DFT results

HSEsol run on IrPt (Pmma) finished: volume per atom = 14 Å^3/atom
HISS+SOC run on NbAs (I4₁md), (100) plane strained biaxially by -2.4% finished: theoretical band-gap energy = 0.0 eV; vs lab value: unstrained NbAs (I41md): band gap = 0 eV (metallic, no gap)
N12 run on Be₄Se₃O (P4̄3m) finished: theoretical minimum direct band gap = 1.729 eV
r2SCAN run on BeOsSi (I4mm) finished: unit cell dimension a = 2.990 angstrom, cell length c = 7.596 angstrom, mass per unit volume = 11.12 g cm⁻³, mean nearest-neighbour (NN) spacing = 2.455 angstrom